DFT results

CdMgS2 in P3m1
functional: DFT-HSE06
calculated energy gap: 3.11 eV

Sr2AsBr in R-3m
functional: HSE06@PBE
calculated energy gap: 2.09 eV

MgGeO2 in R-3m
functional: DFT-PBEsol
calculated energy gap: 0.93 eV

ordered KBr0.5Cl0.5 in P4/mmm
functional: DFT-HSE06
calculated energy gap: 5.90 eV

KO3Cl phase II in R3m
functional: HSE06@PBE
calculated energy gap: 6.76 eV
observed: KO3Cl (P21/m): band gap 8.0 eV (reflection and photoemission yield spectra)

CuAu-ordered In0.5Ga0.5P in P-4m2
functional: HSE06@PBE
calculated energy gap: 1.74 eV
observed: In0.5Ga0.5P (alloy, F-43m): band gap 1.85 eV (direct)

ordered Si0.5Ge0.25Sn0.25 in Pmm2, +0.75% biaxial strain in the (001) plane
functional: PBE0
remark: doubtful: the step to a band edge, which was taken from another method's bands, may not hold here
calculated energy gap: 1.29 eV

AlAs, -0.8% biaxial strain in the (111) plane
functional: GW (G0W0 from PBE)
calculated energy gap: 1.97 eV
observed: unstrained AlAs (F-43m): band gap 2.16 eV

zinc-blende ZnS in F-43m, +1% uniaxial strain along [111], other dimensions held
functional: GW (G0W0 from PBE)
calculated energy gap: 3.30 eV
observed: unstrained ZnS (β, F-43m): band gap 3.54 eV (300 K)

CdTe
functional: r2SCAN+SOC
calculated energy gap: 0.89 eV
observed: band gap 1.44 eV (298 K)

ordered Nb0.5Ta0.5 in Pm-3m
functional: revPBE
calculated energy gap: 0.00 eV

Sr2ZnN2 in I4/mmm, at 20 GPa
functional: DFT (LDA)
calculated energy gap: 0.27 eV

AgRh3 in Pm-3m
functional: rSCAN
calculated energy gap: 0.00 eV

LiF, +0.5% uniaxial strain along [001]
functional: GW (G0W0 from PBE)
calculated energy gap: 13.49 eV
observed: unstrained LiF (Fm-3m): band gap 13.6 eV (direct, at zone centre)

OsAl2 in I4/mmm, +0.5% biaxial strain in the (110) plane
functional: mBJ
calculated energy gap: 0.40 eV

Pb2SnSTe2 in P-3m1
functional: DFT-HSE06
calculated energy gap: 0.48 eV

TaSi2 in P6222, on the lattice of CrSi2
functional: DFT-r2SCAN
calculated energy gap: 0.00 eV

InB3N4 in P-43m, +0.75% biaxial strain in the (001) plane
functional: GW (G0W0 from PBE)
calculated energy gap: 4.42 eV

CaMg2As2 in P-3m1, +1.5% biaxial strain in the (0001) plane
functional: GW (G0W0 from PBE)
calculated energy gap: 1.85 eV

rock-salt SrSe in Fm-3m, -0.8% uniaxial strain along [110]
functional: GW (G0W0 from PBE)
calculated energy gap: 3.43 eV
observed: unstrained SrSe (NaCl type, Fm-3m): band gap 3.81 eV (single crystal, 2 K, indirect, X conduction band to Γ valence band)

KNaH2 in P4/mmm
functional: HSE06@PBE
calculated energy gap: 3.48 eV

CaCN2 in R-3m, -0.8% biaxial strain in the (0001) plane
functional: HSE06@PBE
calculated energy gap: 4.87 eV

HfTi2B6 in R-3m
functional: WC
calculated energy gap: 0.00 eV

HfZrC in R3m, on the lattice of HfTiC
functional: DFT-PBEsol
calculated energy gap: 0.00 eV